First-principles data

- WZnAl₂ in I4̄m2, 5 GPa: PET-MAD-S 1.6 (machine-learned potential) (remark: without LO-TO splitting) highest optical phonon frequency at Γ 375 cm^-1
- Cs₂MoBr₅ in P4/mmm: HSE06 (remark: not the ground state; doubtful: two programs disagree under PBEsol) maximum local spin moment 2.410 Bohr magnetons
- Al₂SiGeTe₆ in Cm: TASK hole effective mass mh* harmonically averaged over directions 0.356 mₑ
- Fr₂KScI₆ in Fm3̄m: PBEsol incompressibility 13 GPa
- CoRh₂Au in I4̄m2: SevenNet-l3i5 (machine-learned potential) minimum optical phonon frequency ω_min at the Γ point (imaginary modes negative) 68.58 cm^-1
- SnCGeSi₅ in Pmm2: PET-MAD-S 1.6 (machine-learned potential) (remark: without LO-TO splitting) highest optical phonon frequency at Γ 666 cm^-1
- MgZn₃S₃Te in P3m1: PBEsol (remark: without LO-TO splitting) highest optical phonon frequency at Γ 385 cm^-1
- NaCuC₂ in P4/mmm: r2SCAN lattice constant a 3.725 angstrom, cell parameter along the c axis 4.913 angstrom, theoretical density 2.692 g/cc, average nearest-neighbor distance ⟨dNN⟩ 1.757 angstrom; vs experiment: a = 3.766 Å (X-ray powder diffraction)
- MoAs2 in C2/m, +1.5% uniaxial strain along [001]: r2SCAN maximum distance from Mo to its first-shell neighbors 3.312 angstrom, average lateral strain -0.405 %
- Ca3Sn2Cu2As4 in P-3m1: vdW-DF-cx D(E) averaged from about 0.4 eV below to about 0.4 eV above EF 0.130 states/eV per atom
- Sc₃Co₂Ga in P4/mmm, uniaxial strain ε = -3.6% along [001]: HSE06 magnetic moment per atom 0.3 Bohr magnetons per atom
- MgB₂GeN₄ in I4̄2m, uniaxial strain ε = -1.2% along [100]: r2SCAN V/N 8 Å3/atom
- La₂CdCuSi₂ in P6̄m2: r2SCAN (remark: doubtful: two programs disagree under PBEsol) Drude plasma frequency for light polarized along c 1.539 eV
- Ta₃NbW₂Mo₂ in Pmm2: OFR2 D(E) averaged from about 0.2 eV below to about 0.2 eV above EF 0.706 states/eV per atom
- PdB₄ in R3̄m: HISS+SOC D(E) averaged from about 0.2 eV below to about 0.2 eV above EF 0.078 states/eV per atom
- BaIrTe in P6̄m2: HSE06 (remark: doubtful: it includes the strain energy of another functional's geometry) formation enthalpy -0.8 eV/atom
- Sb₄Al₃PAs₆ in R3m: r2SCAN formation enthalpy -0.1 eV/atom
- RbLiZnF₆ in P312, with the lattice vectors of RbLiHgF₆: r2SCAN (remark: doubtful: a missing or small moment may come from starting with too little spin, or none) calculated bandgap energy 0.0 eV
- Pt6AuAs in Fm-3m, on the lattice of Pt6AuSb: HSE06 D(E) averaged from about 0.2 eV below to about 0.2 eV above EF 0.704 states/eV per atom
- YOBr in P4/nmm: PBEsol V/N 20 Å3/atom
- ordered Si₀.₅Ge₀.₅ in P4₃22: GFN1-xTB (tight binding) V/N 23 Å3/atom
- TaNbTiSnS₈ in P1̄: r2SCAN+D3(BJ) D(E) averaged from about 0.4 eV below to about 0.4 eV above EF 0.417 states/eV per atom, maximum zone-centre vibrational frequency of the computational cell 354.8 cm^-1
- CsKAl₂Pb₂ in P4mm: r2SCAN calculated bandgap energy 0.0 eV
- LaCo₂As₂ in Fmmm: PBEsol+SOC magnetic moment per atom 0.3 Bohr magnetons per atom; vs experiment: LaCo2As2 (I4/mmm): net moment 0.176 μB/atom (with 1.98 Co atoms per formula unit, at 10 K, from the magnetisation in a field, on a polycrystal)